Calculated properties

Within r2SCAN, calcium terbium scandium oxide (CaTbScO4) [#62] is found to have an atomic volume of 12.8 A^3/atom.
Within r2SCAN+D4, LiB24N24 [#10] is found to have an exfoliation energy of 26.7 meV Å⁻² and a non-dispersion part of the exfoliation energy of 11.2 meV Å⁻².
Within r2SCAN, a (1 0 1)-oriented surface of nickel palladium silicide (NiPd3Si4) [#6] (spin polarization neglected) is found to have a surface formation energy of 1.49 J m-2.
Within r2SCAN+rVV10, palladium(IV) oxide [#58] is found to have a density of 6.93 g/cm³, a decomposition energy (negative if stable) of 27 meV atom⁻¹ and a cohesive energy Ec of 3.86 eV atom⁻¹. As measured, PdO2 (rutile, P42/mnm) has a density of 7.44 g/cm³ (powder, pycnometric).
Within r2SCAN+rVV10, In24GeBi22Te [#99] is found to have a rigidity modulus of 16 GPa and a Young's modulus of elasticity of 42 GPa.
Within r2SCAN, lead iridium oxide (PbIr2O6) [#162] is found to have a computed VBM–CBM gap of 0.00 eV.
ScNiAl2 [Cmcm] was studied in r2SCAN+rVV10, where its ΔHf equals -0.68 eV atom⁻¹.
Within r2SCAN, Ti16Ni31Pt16 [Pm] (no spin) is found to have a density of 11.73 g/cm³, a cohesive energy Ec of 5.57 eV atom⁻¹ and a DOS at the Fermi level of 0.244 per eV per atom.
chalcopyrite zinc silicon diarsenide was studied in HSE06, where its computed VBM–CBM gap equals 1.78 eV. Experimentally, it has a band gap of 1.7 eV (chalcopyrite, 298 K).
Within r2SCAN, chalcopyrite CuBS2 is found to have a rigidity modulus of 69 GPa and a Young's modulus of elasticity of 175 GPa.
La2NiBi [Pnma] was studied in r2SCAN+rVV10, where its bulk modulus equals 53 GPa.
Within r2SCAN, a neutral Se-site vacancy (VSe) in sodium lithium molybdenum selenide (Na3LiMo6Se8) [#2] (selenium chemical potential at its upper limit) is found to have an energy of formation of 3.16 eV.
gadolinium indium gallium selenide (GdIn6GaSe20) [#3] was studied in r2SCAN+rVV10, where its atomic volume equals 28.4 A^3/atom.
Within DD-RSH-CAM with spin-orbit coupling, magnesium metastannate [#163] is found to have a computed VBM–CBM gap of 6.06 eV. As measured, MgSnO3 (phase not stated) has an optical gap of 3.38 eV (film, direct allowed, spray-deposited from 1:1 Mg:Sn solution, annealed at 500 C, Tauc plot).
Within r2SCAN, intermetallic Hf5Os6Ga2 [#139] is found to have a density of 16.93 g/cm³, a decomposition energy (negative if stable) of -1 meV atom⁻¹, a cohesive energy Ec of 7.29 eV atom⁻¹ and a DOS at the Fermi level of 0.08 per eV per atom.
Within r2SCAN+rVV10, intermetallic NaLi11Cu6Sn6 [#156] is found to have a magnetic moment per atom of 0.00 μ_B/atom.
Zr2NiSi4SbTe [#129] was studied in r2SCAN, where its density equals 5.93 g/cm³, its cohesive energy Ec equals 5.03 eV atom⁻¹ and its DOS at the Fermi level equals 0.194 per eV per atom.
Within r2SCAN, a (0 0 1)-oriented surface of uranium aluminum silicide (UAl2Si) [#123] (remark: on the USi side of (001), next to Si and U) is found to have an adsorption energy ΔE_ads of H2 dissociated into neighboring fragments, calculated with r2SCAN of 0.24 eV.
lutetium zirconium sulfide (Lu2Zr3S9) [#166] was studied in r2SCAN+rVV10, where its density equals 4.62 g/cm³, its decomposition energy (negative if stable) equals 31 meV atom⁻¹ and its cohesive energy Ec equals 5.85 eV atom⁻¹.
potassium titanium sulfide (K2TiS3) [#63] was studied in HSE06, where its computed Eg^dir equals 2.05 eV.
The Ag interstitial (Ag(i)) in magnesium tin selenide (Mg6SnSe8) [#225] was studied in r2SCAN+rVV10 (remark: may include the filling of a band), where its Eb of one added Ag atom equals -0.36 eV.
Within r2SCAN, Tl2Zr2O7 [Fd-3m] is found to have a rigidity modulus of 49 GPa and a Young's modulus of elasticity of 131 GPa.
disodium peroxide [#189] was studied in r2SCAN, where its atomic volume equals 12.1 A^3/atom. Experiment gives Na2O2 (P-62m) a volume of 12.48 Å³/atom (diffraction).
Within r2SCAN, sodium copper phosphide (Na5CuP2) [#194] is found to have a computed Eg^dir of 1.08 eV.